{"formula": "cubic BP", "case": "+1% uniaxial deformation along [110]", "experimental value": "unstrained BP (zinc blende, F-43m): highest zone-centre phonon 794 cm⁻¹ (300 K, Raman scattering)", "xc": "r²SCAN+D3(BJ)-ATM", "remark": "without LO-TO splitting", "ω_max(Γ) [1/cm]": 825}